First-principles data

PBEsol run on VO2F (space group Imma) finished: average volume per atom = 12.4 A^3/atom
PET-OMAD-S (machine-learned potential) run on WPd3 (space group I4/mmm, #139), +2% axial strain in the [110] direction finished: average volume per atom = 14.6 A^3/atom
mBEEF run on alpha-AlF3 finished: average volume per atom = 11.1 A^3/atom [lab value: volume = 10.92 Å³/atom (diffraction)]
SOGGA run on Ca3N2 (space group P-3m1, #164), (10-10) in-plane biaxial strain of -2.4% finished: lowest q = 0 optical phonon frequency ν_opt (minus sign if imaginary) = 117.1 cm⁻¹
EAM (force field) run on Ti4CuAg (space group P4/mmm, #123), lattice fixed to that of Ti4AuAg (remark: doubtful: it relaxed to a cell whose proportions differ from the given one's by over 8%) finished: lowest q = 0 optical phonon frequency ν_opt (minus sign if imaginary) = 57.45 cm⁻¹
PBEsol run on Cs2AgInCl6 double perovskite (remark: doubtful) finished: orientationally averaged electronic relative permittivity εr,∞ = 3.985, long-wavelength refractive index n∞ averaged over polarisation directions = 1.996
BEEF-vdW run on Ti2Pt (space group I4/mmm, #139) (remark: without LO-TO splitting) finished: highest Γ-point phonon frequency = 316 cm⁻¹
Stillinger-Weber (force field) run on HgZn4SSe4 (space group R3m), +1% biaxial strain in the (10-10) plane finished: lowest q = 0 optical phonon frequency ν_opt (minus sign if imaginary) = 37.08 cm⁻¹
r2SCAN run on AgAuAl2O4 (space group P-6m2, #187), external pressure of 5 GPa finished: unit-cell parameter a = 2.861 angstrom, c = 12.17 angstrom, mass per unit volume = 8.139 g/cc, average nearest-neighbor distance = 1.951 angstrom, shortest Al–neighbor distance in the first coordination shell = 1.902 angstrom, longest Al–X distance (X = first-shell neighbor) = 1.906 angstrom
r2SCAN+D3(BJ) run on 1T-HfSe2 (space group P-3m1, #164) (remark: without LO-TO splitting) finished: highest Γ-point phonon frequency = 222 cm⁻¹
PET-OMat-S+D3(BJ) (machine-learned potential) run on CsMg3ZnPAs2 (space group Pmm2, #25) finished: average volume per atom = 24.3 A^3/atom
PBEsol run on Cu3Sn (space group P63/mmc), +3% biaxial strain in the (11-20) plane finished: average volume per atom = 14.2 A^3/atom [lab value: unstrained Cu3Sn (Cmcm): volume = 14.27 Å³/atom (293 K, diffraction)]